Simulation summary

formula	space group	system	theory	atomic volume [Å³ per atom]	observed
Ga3Zr2	Fdd2	-	r²SCAN	18	volume 17.85 Å³/atom (diffraction)
SnP2Se6	R3	-	r2SCAN+rVV10	26	-
BeMgSi	Pnma	treated as non-magnetic	r²SCAN	15	-
K2CdRuCl6	Fm-3m	-	r2SCAN+rVV10	25	-
CdGd2Sb4	P-4m2	-	r²SCAN	28	-
tetragonal WCoSr2O6	-	-	r²SCAN	12	WCoSr2O6 (P21/c): volume 12.39 Å³/atom (diffraction)
Pt3Ce	Pm-3m	-	GGA-PBE	18	-
CrLiS	F-43m	-	r²SCAN	16	-
InMg4Ca5	R-3m	-	r²SCAN	30	-
Cs2O	Pnma	-	r2SCAN+rVV10	32	Cs2O (R-3m): volume 33.10 Å³/atom (diffraction)
BeNi2Mn	P4/mmm	-	r²SCAN	10	-
Be2MgH6	C2	-	r²SCAN	9	-
In3KBr4	Pm-3m	-	r2SCAN+rVV10	35	-
Ga2Cu3Gd	Cmmm	-	r²SCAN	16	-
PdMgGd	P-62m	-	r²SCAN	22	volume 21.88 Å³/atom (diffraction)
CoNi2K2F9	Cmmm	-	r2SCAN+U	13	-
Co4O11P2	P-1	-	r2SCAN+U	10	-
IrOF3	Cc	-	r²SCAN	12	-
InAu2Na	Fm-3m	-	r²SCAN	19	-
BeBa2H6	I-42m	-	r²SCAN	16	-
CuLiS	Pnma	-	r2SCANh	14	-
MgBrCl	P3m1	-	HSE06+D3	23	-
IrKO3	Cmcm	-	GGA-PBE	13	-
TiCsCl3	P6_3/mmc	-	r2SCAN+U+rVV10	28	-
CeNaS2	R-3m	-	GGA-PBE	25	-
In2BaO4	Fd-3m	-	GGA-PBE	17	In2BaO4 (P21/c): volume 14.68 Å³/atom (diffraction)
Ba2LuBiO6	I4/m	-	GGA-PBE	16	-
RbBF4	P-43m	-	GGA-PBE	19	RbBF4 (Pnma): volume 15.61 Å³/atom (diffraction)
MnO5S	P4/n	-	r2SCAN+U	10	-
HfLa3Sb5	P6_3/mcm	treated as non-magnetic	r2SCAN+rVV10	28	-
La2MnFeO6	P21/c	-	r²SCAN	12	-
Be2Mn	P6_3/mmc	-	r²SCAN	9	-